Calculated properties

[PBEsol] SiC (Imm2), neutral C interstitial, under -3% of biaxial strain in the (110) plane, 32-atom cell (remark: doubtful: the moment doesn't fit the electron count, so bands are partly filled on this k-mesh): net spin magnetisation per cell = 1.468 μ_B, maximum atom-resolved spin moment = 0.238 μ_B
[PBE] LiSiNO (Pca21), (100) surface, 7.9 Å film: average distance from each atom to its closest neighbor = 1.696 Å, vertical distance between the film's topmost and bottommost nuclei = 6.277 Å, minimum interatomic distance = 1.585 Å
[PBEsol] In2O3 (C2/m), (100) surface, 5.8 Å film: electron affinity χ = 5.6 eV; vs lab value: In2O3 (Ia-3): electron affinity = 4.5 eV
[HSE06@PBE] RbO (Immm), (100) surface, 10.4 Å film: theoretical direct gap Eg,dir = 2.442 eV
[r2SCAN+D3(BJ)] Li8BC7 (Fmm2), close pair (remark: doubtful: it includes the strain energy of another functional's geometry): pair interaction energy E_int (negative values indicate attraction) = -0.672 eV
[PBEsol] AlInCO (P3m1), (11-20) surface, 5.2 Å film (remark: doubtful): workfunction = 4.9 eV
[PBE+D3(BJ)] HfMoS4 (P-6m2): lattice parameter a = 3.324 Å, lattice constant c = 12.03 Å
[PBE+D3(BJ)] ordered Hf0.5Zr0.5S1.5Se0.5 (P3m1), As atom occupying a Se lattice site (AsSe) (next to 3 Hf), 1 in 6: lattice parameter a = 3.630 Å, lattice constant c = 23.23 Å, mean distance between the dopant and its 3 nearest neighbours = 2.685 Å, atomic volume change ΔΩ/Ω0 = -0.944 %
[PET-MAD-S 1.6 (machine-learned potential)] Hf2ZrTa3N6 (P3m1): elastic stiffness coefficient c44 = 173.7 GPa, isotropic Poisson ratio (VRH) = 0.202
[revPBE+D3(BJ)] Janus SnSSe (P3m1), sheet, 2 layers: theoretical direct gap Eg,dir = 1.230 eV
[PBEsol] HfMoAs4 (Cm), (010) surface, 10.1 Å film: average distance from each atom to its closest neighbor = 2.555 Å, vertical distance between the film's topmost and bottommost nuclei = 8.637 Å, minimum interatomic distance = 2.451 Å
[PBE] fluorite-type cobalt disilicide: cell volume per atom = 13 Å^3/atom; vs lab value: volume = 12.87 Å³/atom (diffraction)